DFT (PBEsol) run on trigonal Mg3Cd3S4Se2 (P3m1), biaxial ε∥ = -1.5%, (0001) plane finished: average volume per atom = 24.4 Å^3/atom
HSE06 hybrid DFT run on tetragonal Zr8Rh (I4/mmm) finished: average volume per atom = 21.6 Å^3/atom
MACE-MPA-0 (machine-learned potential) run on BaMgZnGa2 (F222) finished: K0 = 36 GPa
rev-vdW-DF2 run on monoclinic TaPtS2Se2 (P2/m), P = 2 GPa finished: average volume per atom = 19.9 Å^3/atom
HSE06 hybrid DFT run on BaSr2MgSb2O (I4mm) finished: computed Eg (direct) = 1.421 eV
CHGNet 0.3.0 (machine-learned potential) run on orthorhombic CrSbO4 (chromium antimonate) (Cmmm) finished: K0 = 163 GPa
r2SCAN+rVV10 run on La3Te4 (R-3m), on the lattice of La3Se4 finished: K0 = 80 GPa [measured: unstrained La3Te4 (I-43d): bulk modulus = 50 GPa (experimental value quoted in Table 1)]
PET-MAD-S 1.6 (machine-learned potential) run on orthorhombic In5GaAs4Sb2 (Pmm2) finished: K0 = 52 GPa
r2SCAN meta-GGA run on triclinic Tl2GeSe3 (P-1), biaxial ε∥ = -1.5%, (001) plane finished: average volume per atom = 29.8 Å^3/atom
MACE-MPA-0 (machine-learned potential) run on PtCoO2 (R-3m), -3% uniaxial strain along [1-100] finished: average volume per atom = 10.8 Å^3/atom
DFT (PBEsol) run on trigonal TlCdSbBr6 (P312) finished: computed Eg (direct) = 2.593 eV
HSE06 hybrid DFT run on tetragonal AgCuHgGeS4 (I-4) finished: lattice constant a = 5.609 Å, cell parameter along the c axis = 11.01 Å, mass density = 5.492 g/cm³, average nearest-neighbour interatomic distance = 2.329 Å, distance from sulfur to the closest atom in its first coordination shell = 2.236 Å, longest S–neighbour distance in the first coordination sphere = 2.585 Å
r2SCAN meta-GGA run on cubic NbFe4Rh (F-43m), FM configuration finished: DOS within ~0.2 eV of EF = 0.883 states/eV per atom, spin polarization P close to the Fermi level = -58.70 %, maximum local spin moment = 2.668 μ_B
MACE-MPA-0 (machine-learned potential) run on orthorhombic TaNiB (Cmcm) finished: average volume per atom = 11.1 Å^3/atom
DFT (PBEsol) run on rhombohedral Cd4MgSTe4 (R3m) finished: average volume per atom = 32.0 Å^3/atom
r2SCAN meta-GGA run on thortveitite-type In2Ge2O7 (C2/m), -3.6% biaxial strain in the (100) plane, other dimensions held finished: computed energy band gap = 3.13 eV [measured: unstrained In2Ge2O7 (C2/m): band gap = 4.43 eV]